We ran DFT-PBEsol on Co3Ni3GeSi5 in Pmm2 (-1% biaxial strain in the (001) plane) and found that its net moment is 0.1 μB per atom.
When YScTi2V2Ir4 in #21 ((001) in-plane biaxial strain of -1.5%) is calculated with DFT-PBEsol, the volume is 18 Å³ per atom.
Measurements on CaMoO4 (I41/a) at ambient pressure find a band gap of 3.87 eV (powder, optical band gap). We ran DFT-PBEsol on scheelite-type CaMoO4 in #88 (at 8 GPa) and found that its calculated band gap is 3.3 eV.
When Ni2V2Se3S3 in #6 is calculated with DFT-r2SCAN, the density is 5.505 g/cm³, the mean distance to the nearest neighbour is 2.323 Å, the lattice constant a is 6.224 Å, the lattice constant b is 3.347 Å, the lattice constant c is 8.341 Å and the β of the conventional cell is 106.5 °.
When Sr2PI in #166 is calculated with DFT-PBEsol, the energy of formation is -1.5 eV per atom.
We ran PET-OMat-S (machine-learned potential) on Co2In3 in #164 (remark: without LO-TO splitting) and found that its top optical phonon is 216 cm⁻¹.
We ran rev-vdW-DF2 on NaH2I in P21/m (remark: doubtful) and found that its hole mass (harmonic mean over directions) is 1.280 m_e.
We ran r²SCAN+D3(BJ) on PbLi4P2 in #65 (at the lattice parameters of CaLi4P2) and found that its mean distance to the nearest neighbour is 2.473 Å and its mean distance from the Pb site to its 16 nearest neighbours is 3.132 Å.
We ran r²SCAN+rVV10 on ZrSnTe4 in #36 (at 1.5 GPa) and found that its volume is 30 Å³ per atom.
We ran MS-B86bl on Ta3NbCo8Ga4 in #221 (antiferromagnetic order between adjacent (110) planes) and found that its largest spin moment on one atom is 0.989 μB.
We ran DFT-r2SCAN on thortveitite-type Sc2Si2O7 (at 7.5 GPa) and found that its mean electron mass is 1.89 electron masses.
When Ga4As3Bi in #215 is calculated with WC, the longitudinal speed of sound in a polycrystal is 4.158 km/s, the transverse speed of sound in a polycrystal is 2.358 km/s and the elastic Debye temperature is 265.6 K.